First-principles data

According to HSE06, NaAtO2F2 in Cmcm has a calculated band gap of 5.13 eV.

According to r2SCAN+rVV10, Np2OCl8 in Immm has a calculated band gap of 1.11 eV.

At the r²SCAN level, MnCo₅Ga₄ in P4/mmm shows a calculated band gap of 0.00 eV.

According to HSE06, CsMnInCl₄ in P2₁/m has a calculated band gap of 3.60 eV.

According to r²SCAN, Mg5NiCu4 in P4/mmm has a calculated band gap of 0.00 eV.

According to HSE06, RuMo2S4 in P-1 has a calculated band gap of 1.07 eV.

At the HSE06 level, (O₂)RhF₆ in P1̄ shows a calculated band gap of 0.00 eV.

According to HSE06, K₂Na₂AcO₄ in C2/m has a calculated band gap of 0.54 eV.

At the HSE06 level, η-Mn₃N₂ shows a calculated band gap of 0.00 eV.

According to r²SCAN, half-Heusler YPdSb in F-43m has a calculated band gap of 0.29 eV.

At the HSE06 level, YNbO₄ in C2/m shows a calculated band gap of 4.87 eV. In the lab, YNbO4 (C2/c) shows a band gap of 4.1 eV (powder, absorption edge and luminescence excitation).

According to r²SCAN, La₂UPuN₄ in P2/m has a calculated band gap of 0.00 eV.

At the HSE06 level, LiSrLaO3 in Pnma shows a calculated band gap of 4.83 eV.

According to HSE06, C14H6K2O18Tb2 in P-1 (remark: 4f levels left out) has a calculated band gap of 4.53 eV.

According to HSE06, CuMn₂(PO₄)₃ in P1̄ has a calculated band gap of 2.53 eV.

According to HSE06, Ba₃Mg₂Bi₄ in C2/m has a calculated band gap of 0.00 eV.

At the HSE06 level, Ni₅AlAs in P4/mmm shows a calculated band gap of 0.00 eV.

According to HSE06, NiAsSe in Pca2₁ has a calculated band gap of 0.00 eV.

According to HSE06, KLaTi₂O₆ in C2/c has a calculated band gap of 5.80 eV.

At the HSE06 level, Cs₂K₄Fe₂O₅ in C2/m shows a calculated band gap of 2.92 eV.

According to HSE06, Sr₂Ca₂CuCo₃O₁₂ in Pm has a calculated band gap of 0.00 eV.

According to HSE06, K₃MoF₆ in Fm3̄m has a calculated band gap of 3.50 eV.

According to HSE06, TiTcIrSn in F-43m has a calculated band gap of 0.79 eV.

At the HSE06 level, Rb₃KCdCl₆ in R3̄c shows a calculated band gap of 5.54 eV.

At the HSE06 level, Mn₂SiF₈ in C2/m shows a calculated band gap of 6.10 eV.

According to r²SCAN, KCrSeS in R3m has a calculated band gap of 1.52 eV.

According to HSE06, NaLi₂AcAs₂ in P3̄m1 has a calculated band gap of 1.29 eV.

According to r²SCAN, Sr₂MgPt₄Si₃ in P4̄m2 has a calculated band gap of 0.00 eV.

According to HSE06, Ra2YbB6O12 in R-3 has a calculated band gap of 1.54 eV.

According to HSE06, Gd3BiO3 in C2/m has a calculated band gap of 0.82 eV.

At the HSE06 level, Na2CaCdSb2 in Pmc21 shows a calculated band gap of 0.98 eV.

According to HSE06, SrCd₂ZnF₈ in P1̄ has a calculated band gap of 5.81 eV.